Computed values

## LaY₂LuO₆ [P3m1, #156]
r²SCAN results
cell volume per atom: 14 A^3/atom

## In₃Ga₅Se₅S₃ [P3m1, #156]
r2SCAN+D3(BJ) results
cell volume per atom: 25 A^3/atom

## Hf₂TiN [Cmmm, #65]
r2SCAN+SOC results
cell volume per atom: 16 A^3/atom

## Cs₄AuCl₃ [Pm3̄m, #221]
r²SCAN results
cell volume per atom: 44 A^3/atom

## LaMgNi₂Ga₂ [P3̄m1, #164], pressurized to 6 GPa
GGA-PBEsol results
cell volume per atom: 17 A^3/atom

## Sr₂ScAg₃ [P4/mmm, #123]
r2SCAN+D3(BJ)+SOC results
cell volume per atom: 25 A^3/atom

## Sc2PbSnO6 [R3], +1% biaxial strain in the (0001) plane
GGA-PBEsol results
cell volume per atom: 13 A^3/atom

## Zr₃AlC₂ MAX phase [P6₃/mmc, #194]
GGA-PBEsol results
cell volume per atom: 16 A^3/atom

## rock-salt CdS [Fm-3m], +1% uniaxial strain along [111]
MACE-MPA-0 (machine-learned potential) results
cell volume per atom: 21 A^3/atom
experiment: unstrained CdS (F-43m): volume 24.81 Å³/atom (diffraction)

## CoSn₂ (cobalt distannide) [I4/mcm, #140], +3% uniaxial deformation along [110]
r²SCAN results
cell volume per atom: 18 A^3/atom
experiment: unstrained CoSn2 (I4/mcm): volume 18.42 Å³/atom (diffraction)

## KAgTl₂O₂ [Cm, #8]
LDA results
cell volume per atom: 20 A^3/atom

## Cd₂Zn₂SSe₃ [P3m1, #156]
GGA-PBEsol results
cell volume per atom: 24 A^3/atom

## beta-molybdenum monoboride [Cmcm, #63], +0.8% biaxial strain parallel to (001)
rev-vdW-DF2 results
cell volume per atom: 10 A^3/atom
experiment: unstrained MoB (I41/amd): volume 10.23 Å³/atom (diffraction)

## HfSeTe [C2/m, #12]
rev-vdW-DF2 results
cell volume per atom: 28 A^3/atom

## LaRuGa₅ [P4/mmm, #123]
PET-OMAD-S (machine-learned potential) results
cell volume per atom: 19 A^3/atom

## RuAsTe [P2₁/c, #14]
r2SCAN+D3(BJ)+SOC results
cell volume per atom: 20 A^3/atom

## Hg2STe [P-4m2], +2% biaxial strain in the (001) plane
SOGGA11-X results
cell volume per atom: 32 A^3/atom

## L12 YPd₃
PET-OMAD-S (machine-learned potential) results
cell volume per atom: 17 A^3/atom
experiment: volume 16.89 Å³/atom (diffraction)

## Co₂AlGe [P4/mmm, #123]
r²SCAN results
cell volume per atom: 12 A^3/atom

## TaV3WRu [Imm2]
r2SCAN+SOC results
cell volume per atom: 14 A^3/atom

## Ge₃SeTe₂ [P3m1, #156], +1.2% biaxial strain parallel to (0001)
LDA results
cell volume per atom: 25 A^3/atom

## TaPtCuAl [F4̄3m, #216]
LDA results
cell volume per atom: 14 A^3/atom

## In4SSe [C2/m], +1% biaxial strain in the (001) plane
HSE results
cell volume per atom: 27 A^3/atom

## Sc₃Pd₂Ni [P4/mmm, #123], -2% uniaxial deformation along [110]
r2SCAN+SOC results
cell volume per atom: 17 A^3/atom